First-principles data

When Ru (P63/mmc) is measured, the volume is 13.57 Å³/atom (diffraction). With DFT-LDA, we obtain for Ru a volume of 13.1 Å³/atom.
Calculations on MoTe4W (P-6m2) with optB88-vdW (remark: doubtful) yield a mean electron mass of 0.53 m_e.
With DFT (PBE), we obtain for a 2D form of MoS2Se2W (+0.8% uniaxial strain along a shortest lattice vector) an energy relative to the unstrained cell of 0.624 meV/atom and a uniaxial stress, positive in tension of 0.932 N/m.
With optB88-vdW, we obtain for 2H-WSSe (P63mc) (remark: doubtful: it includes the strain energy of another functional's geometry) an energy relative to the P-6m2 order with 0% unlike pairs of -3.815 meV/atom.